## Y<sub>6</sub>P<sub>3</sub>TeSe<sub>2</sub> in P-1, As atom occupying a P lattice site (AsP) (site 2 of 2), 1 in every 9 substituted
r2SCAN+SOC results
remark: doubtful: it includes the strain energy of another functional's geometry
energy of substitution: 0.20 eV

## (100) PtLa surface in Cmcm, film 7.9 angstroms in thickness
r2SCAN meta-GGA results
WF: 3.02 eV

## (010) ThK<sub>4</sub>O<sub>4</sub> surface in C2/m, film 7.5 angstroms in thickness
HSE06 hybrid DFT results
EA: 1.13 eV

## BaSi<sub>2</sub> (barium silicide) in P6/mmm, Ca atom occupying a Ba lattice site (CaBa), 1 in every 12 substituted
DFT (PBEsol) results
energy of substitution: 0.45 eV

## Al<sub>3</sub>Ga<sub>5</sub>N<sub>6</sub>P<sub>2</sub> in Cm, Sn atom occupying a P lattice site (SnP) (next to 3 Al and 1 Ga), 1 in every 4 substituted
r2SCAN meta-GGA results
energy of substitution: 4.67 eV

## Na<sub>2</sub>GeSe<sub>3</sub> in P2<sub>1</sub>/c
HSE06 hybrid DFT results
lattice parameter a: 7.199 Å
lattice constant b: 16.33 Å
c-axis length: 6.090 Å
conventional unit-cell parameter β: 113.5 deg
lab value: a = 7.097, b = 16.068, c = 6.073 Å (X-ray diffraction, on the paper's own axes)

## (11-20) AlIn<sub>2</sub>N<sub>3</sub> surface in P-3m1, film 9.4 angstroms in thickness
r2SCAN+D3(BJ)-ATM results
calculated band gap: 0.00 eV

## GaZn<sub>3</sub>ScO<sub>6</sub> in R3m, neutral Ga antisite on the Zn site (GaZn) (site 3 of 3), 33-atom simulation cell
HSE06 hybrid DFT results
calculated energy separation between the highest filled and lowest empty states: 0.000 eV

## Sn<sub>2</sub>AgAuCo in P3m1, neutral Au-site vacancy (VAu), 30-atom simulation cell
HSE06 hybrid DFT results
average DOS within approximately ±0.4 eV of the Fermi level: 0.321 states/eV per atom
spin polarisation near the Fermi level: -13.35 %
maximum site-projected spin moment: 1.616 μB

## Pb4SnSTe4 in Cm, As substituting for Te (site 4 of 4), 1 in 12
HSE06 hybrid DFT results
calculated maximum gap around the Fermi energy: 0.714 eV
calculated energy separation between the highest filled and lowest empty states: 0.000 eV

## Ni3Sb in Pm-3n, neutral Sb vacancy, 32-atom cell
r2SCAN meta-GGA results
mean radial shift ⟨Δr⟩ of the defect's first neighbours (negative if inward): -0.217 Å
maximum host-atom displacement: 0.229 Å

## MgY4Rh5 in P4/mmm, Ti substituting for Y (14-fold site), 1 in 16
r2SCAN+SOC results
remark: doubtful: it includes the strain energy of another functional's geometry
energy of substitution: 0.38 eV

## VHf<sub>2</sub>Te<sub>6</sub> in C2/m, isolated sheet, 1 layer thick
r2SCAN+D3(BJ) results
formation energy: -0.68 eV/atom

## (110) GaRhRuZr surface in F-43m, film 8.8 angstroms in thickness
PET-OMat-S (machine-learned potential) results
specific surface energy: 1.83 J/m2

## HfB12 in Fm-3m, (001) surface, 11.0 Å film
DFT (PBEsol) results
specific surface energy: 3.94 J/m2

## O1-nickel(IV) oxide in P-3m1, Co atom occupying a Ni lattice site (CoNi), 1 in every 18 substituted
rVV10 results
total spin moment m<sub>s</sub> of the cell: 1 μB
maximum site-projected spin moment: 0.654 μB

## GaZnNi in P4<sub>2</sub>/mmc, neutral Ni-site vacancy (VNi), 24-atom simulation cell
HSE06 hybrid DFT results
average DOS within approximately ±0.4 eV of the Fermi level: 0.262 states/eV per atom

## Cu<sub>2</sub>MgSe<sub>2</sub>, (11-20) slab, ~8 Å thick, indexed on the ordered crystal's axes, outermost Se replaced by Te
HSE12 results
EA: 3.28 eV

## ScYCS in P6<sub>3</sub>mc, N atom occupying a C lattice site (NC), 1 in every 8 substituted
r2SCAN meta-GGA results
energy of substitution: -2.53 eV

## V<sub>2</sub>AlC (vanadium aluminium carbide), (11-20) slab, ~7 Å thick, indexed on the ordered crystal's axes, outermost Al replaced by In
HSE06 hybrid DFT results
average DOS within approximately ±0.2 eV of the Fermi level: 0.339 states/eV per atom

## Cu<sub>7</sub>Ag in P2/m
DFT (PBEsol) results
average DOS within approximately ±0.4 eV of the Fermi level: 0.296 states/eV per atom

## CdZn3Se2Te2 in P3m1, (11-20) surface, 4.2 Å film
DFT-LDA results
remark: doubtful: it includes the strain energy of another functional's geometry
specific surface energy: 0.28 J/m2

## Ir<sub>2</sub>BaAs<sub>2</sub> in I4/mmm
MACE-MPA-0 (machine-learned potential) results
remark: without LO-TO splitting
top zone-centre optical mode: 219 cm⁻¹

## CuV<sub>2</sub>O<sub>6</sub> (copper(II) metavanadate) in P-1, (110) surface, film 6.4 angstroms in thickness
WC results
EA: 6.80 eV